DFT results

formula & symmetry & system & theory & remark & max. atomic spin moment m_s [μ_B] & experiment \\
\hline
EuSrAsI (11-20) surface & R3m & t_film = 8.9 Å & r2SCAN & - & 6.617 & - \\
Na2ReI3Br3 & - & nanosheet & PBEsol & - & 2.147 & - \\
CuCrS2 & R3m & - & PBEsol & - & 2.815 & ordered moment = 2.37 μB (for Cr, by neutron diffraction) \\
ZnFe2O4 & I41/amd & - & PBEsol+U & - & 4.216 & ZnFe2O4 (Fd-3m): ordered moment = 3 μB (single crystal, for Fe, 6 K, single-crystal neutron diffraction) \\
VPBr & P63mc & - & PBE+D3(BJ) & - & 0.316 & - \\
MnCoNi2 & Pmmm & - & PBE & - & 3.190 & - \\
FeVO4-II & - & - & SCAN & not the ground state & 4.138 & FeVO4 (P-1): ordered moment = 4.51 μB (for Fe, the largest of three sites, along the ellipse's major axis, at 2 K, by neutron diffraction) \\
BaWO4 & C2/c & N atom occupying an O lattice site, 1 out of 16 & r2SCAN & doubtful & 0.536 & - \\
spinel CdCr2Se4 & Fd-3m & - & LDA & - & 3.288 & - \\
RuNbO4 & F222 & - & PBEsol+U & - & 0.185 & - \\
VPtSi (110) surface & F-43m & t_film = 4.1 Å & PBE & - & 1.077 & - \\
MgCuO3 & R-3 & - & PBE+D3 & - & 0.396 & - \\
wurtzite AlN & P63mc & Mg atom occupying an Al lattice site, biaxial ε_∥ = -0.5% on (0001), doping level 1/18 & PBEsol & - & 0.122 & - \\
NbN & - & (10-10)-oriented film, approximately 10 Å thick, with Mo on the outermost Nb sites & PBEsol & doubtful & 0.872 & - \\
Sr2MgReO6 & Fm-3m & - & HSEsol & - & 0.486 & - \\
Mn3Sn & P63/mmc & - & PBE & - & 1.670 & ordered moment = 3 μB (for Mn, by neutron diffraction) \\
CoFe (11-20) surface & R-3m & t_film = 7.4 Å & PBEsol & - & 2.868 & - \\
CrOCl & Pmmn & - & rev-vdW-DF2 & - & 2.831 & - \\
MnCr2O4 & I41md & - & PBEsol & - & 4.199 & - \\
calcite-type CdCO3 & - & B atom occupying a C lattice site, dopant: B, 12.5% & r2SCAN & - & 0.216 & - \\
MnVN2 (11-20) surface & R-3m & t_film = 5.8 Å & PBE & doubtful & 2.888 & - \\
SnCr2SiSe6 & - & nanosheet & HSE06 & - & 3.277 & - \\
MnO2 & P42nm & - & PW91 & - & 2.546 & MnO2 (rutile, P42/mnm): ordered moment = 2.34 μB (for Mn, neutron scattering) \\
EuS (001) surface & Fm-3m & t_film = 11.4 Å & PBE & - & 7.074 & - \\
LiCrS2 & C2/m & - & revPBE & - & 2.833 & LiCrS2 (P-3m1): ordered moment = 2.26 μB (for Cr, powder neutron diffraction) \\
VNbO4 & Imm2 & - & r2SCAN+rVV10 & - & 1.726 & - \\
NiBr2 & R-3m & nanosheet, layer count 2 & rVV10 & - & 1.410 & - \\
V2TaNbO8 & C222 & - & HSE06 & - & 1.867 & - \\
MnZnS2 & Cm & - & PBE & - & 3.894 & - \\
Ge3N4 & P31c & C substituting for N (site 2 of 4), 1 in 16 & PBE & - & 0.248 & - \\
CuFeOSe (11-20) surface & P3m1 & t_film = 5.2 Å & PBE & not the ground state & 3.268 & - \\
Co3Ni3Cd2N2 & Pmmm & - & HSE06 & - & 1.656 & - \\